Compound  Symmetry  System  Theory  Remark  Result  lab value
monoclinic Cu2HgIn2S5  Cm  Sn(Cu)  a hydrogen-like model (on r2SCAN's band mass)  a hydrogen-like estimate  donor ionization energy ΔE_D from the conduction band edge 0.01 eV  -
rhombohedral Ba4O3  R-3m  -  rev-vdW-DF2  -  formation enthalpy -2.30 eV atom⁻¹  -
Y12Ni6Bi  Im-3  -  r²SCAN  the magnetic order is undecided  maximum local magnetic moment 0.07 μB; J_s 0.04 T; spin polarization ratio at the Fermi energy (absolute value) 21 %; energy gain of the FM state over the most stable alternative spin configuration 4 meV per magnetic atom  -
epsilon-Bi2O3  Pccn  neutral O vacancy, O-rich  r²SCAN  -  E_f 3.33 eV  -
monoclinic (H3O)UVO6  P2_1/c  -  r2SCAN+rVV10  -  calculated density 4.92 g/cm^3; energy relative to the most stable decomposition products 12 meV atom⁻¹; E_coh 5.36 eV atom⁻¹  -
rhombohedral GeAs2Se4  R-3m  -  HSE06  -  theoretical band gap E_g 0.59 eV  -
orthorhombic CaIrSn(101) surface  Pnma  -  RPBE  -  RPBE ΔE_ads(*O) -0.49 eV; RPBE ΔE_ads(*C) 1.51 eV; RPBE adsorption energy difference E_ads(C) − E_ads(O) 2.00 eV  -
La4Te2Br3  P-3m1  -  r2SCAN+rVV10  -  formation enthalpy -1.81 eV atom⁻¹  -
monoclinic HfNi3Si2(11-3) surface  C2/m  -  r²SCAN  on (11−3), with the saddle 0.87 eV below the gas  energy barrier for dissociating gaseous H2S on the surface (r²SCAN) 0.00 eV  -
triclinic NbBr4Cl  P-1  -  r2SCAN+rVV10  -  calculated density 4.15 g/cm^3; energy relative to the most stable decomposition products 3 meV atom⁻¹; E_coh 3.45 eV atom⁻¹  -
WC-type VN  P-6m2  C(i)  r²SCAN  -  binding energy of a single interstitial C atom -5.91 eV; relaxation volume of one C interstitial 10.3 Å^3; C-induced change in net cell magnetic moment (one atom added) 0.00 μB  -
CsCl-type HfRu  -  -  r²SCAN  -  theoretical band gap E_g 0.00 eV  -
Zr7Ta8CrC16  P-1  -  r²SCAN  -  V/N 11.8 Å3/atom  -
tetragonal Ba2AgAl7  P4mm  -  r²SCAN  -  modulus of rigidity (G) 33 GPa; E 83 GPa  -
tetragonal Sc5MgCo4  P4/mmm  -  r²SCAN  -  minimum anti-site pair energy 1.23 eV  -
lead-tin yellow type I (Pb2SnO4)  P4_2/mbc  -  r²SCAN  -  calculated density 8.04 g/cm^3; energy relative to the most stable decomposition products -25 meV atom⁻¹; E_coh 4.40 eV atom⁻¹  -
cubic TiGa3  Pm-3m  -  r2SCAN, harmonic  -  frequency of the lowest-lying optic mode at the Brillouin-zone centre (r²SCAN, imaginary taken as negative) 146 cm⁻¹; highest zone-centre mode frequency from r²SCAN, neglecting LO–TO splitting 250 cm⁻¹; minimum r2SCAN phonon frequency at cell-doubling zone-boundary points (negative if imaginary) 82 cm⁻¹; frequency of the leading phonon instability in r²SCAN (negative, 0 if no mode is unstable) 0 cm⁻¹; maximum phonon energy ħω_max (r²SCAN) 258 cm⁻¹; average phonon frequency (r2SCAN) 151 cm⁻¹  -
Ca2Rh3  Cmce  -  r²SCAN  the magnetic order is undecided  maximum local magnetic moment 0.15 μB; J_s 0.03 T; spin polarization ratio at the Fermi energy (absolute value) 22 %; energy gain of the FM state over the most stable alternative spin configuration 3 meV per magnetic atom  -
defect chalcopyrite ZnAl2Te4(110) surface  -  -  the study of adsorption in HSE06 (starting from r2SCAN+rVV10's structures)  at this coverage  ΔE_H* (HSE06) 0.66 eV  -
rhombohedral Nb6Zn7(10-14) surface  R-3m  -  r²SCAN  -  γ_surf 2.26 J/m^2  -
monoclinic Sr2ZnTeO6  C2/m  -  r²SCAN  -  calculated density 6.14 g/cm^3; energy relative to the most stable decomposition products 6 meV atom⁻¹; E_coh 4.66 eV atom⁻¹  -
tetragonal Sc2Co5GaB2(110) surface  P4/mbm  ISPIN = 1  GGA-PBEsol  -  γ_surf 2.49 J/m^2  -
Al  -  -  r2SCAN+rVV10  -  V/N 15.9 Å3/atom  volume 16.41 Å³/atom (diffraction)
KInTe2  I4/mcm  -  HSE06  -  theoretical band gap E_g 1.72 eV  -
rhombohedral NaTmTe2  R-3m  -  HSE06  4f levels left out  theoretical E_g (direct) 3.12 eV; theoretical SOC-corrected band gap 1.54 eV  -
triclinic Ni7PtSi8  P-1  -  r²SCAN  -  average formation energy E_f for a vacancy set 1.17 eV  -
Nb2SiTe4  P-1  -  r2SCAN+D4  -  net spin moment 0.00 Bohr magnetons per atom  -
tetragonal ordered Ba0.75Ca0.25ZrO3(100) surface  I4mm  -  r2SCAN+rVV10  from the mean of two faces 1.5 eV apart  EA (semi-local DFT) 1.08 eV; semilocal ionisation potential IP = E_vac − E_V 4.86 eV  -
orthorhombic Zr3InN  Cmcm  dilute Bi impurity  r²SCAN  -  Bi solution energy E_sol -1.13 eV; ΔH_sol(Bi) at saturation -0.12 eV; relaxation volume of the Bi solute 1.4 Å^3  -
triclinic TaSbO4  P-1  -  r²SCAN  -  V/N 13.8 Å3/atom  TaSbO4 (Pnna): volume 13.37 Å³/atom (diffraction)
tetragonal HfTa2N  P4/nmm  -  r²SCAN  -  Wulff shape elongation 1; equilibrium crystal shape (ECS) flatness 1.07; dominant facet family's share of the equilibrium crystal shape (ECS) area 26 %; area-weighted mean surface energy from the Wulff construction 2.333 J/m^2; formation energy of a 5 nm nanoparticle -0.624 eV atom⁻¹; equilibrium morphology sphericity 0.92  -
orthorhombic Mn2Pd6Cu  Immm  -  r²SCAN  -  area-weighted mean surface energy from the Wulff construction 1.51 J/m^2; equilibrium crystal shape (ECS) flatness 1.02; Wulff shape elongation 1.04; equilibrium morphology sphericity 0.92; formation energy of a 5 nm nanoparticle -0.132 eV atom⁻¹  -